SmCd3 (P63/mmc) by DFT (r2SCAN) => density 8.30 g cm⁻³, energy relative to the most stable decomposition products 59 meV atom⁻¹, Fermi-level density of states 0.90 per eV per atom
TiPO3F3 (Pca21) by r2SCAN+rVV10 => volume 14.4 Å³/atom
LaCuSiS4 (Ama2) by DFT (r2SCAN) => volume 21.5 Å³/atom
La3Bi5Se12 (Cm) by hybrid DFT (HSE06) => calculated bandgap energy 1.71 eV
Cr3C2 (Pnma) by DFT (r2SCAN) => density 6.71 g cm⁻³, energy relative to the most stable decomposition products -4 meV atom⁻¹, cohesive energy 5.14 eV per atom, Fermi-level density of states 0.47 per eV per atom [experiment: density = 6.74 g/cm³ (X-ray), cohesive energy = 5.59 eV per atom (from measured formation heat and elemental cohesive energies)]
α-LiAlO2 (R-3m) by hybrid DFT (HSE06) => volume 8.0 Å³/atom [experiment: LiAlO2 (P41212): volume = 10.43 Å³/atom (345 K, diffraction)]
MgCrO3 (Pc) by r2SCAN+U+rVV10 => volume 9.5 Å³/atom
DyNi4B4 (R-3m) by DFT (PBE) => ΔE_f -0.46 eV per atom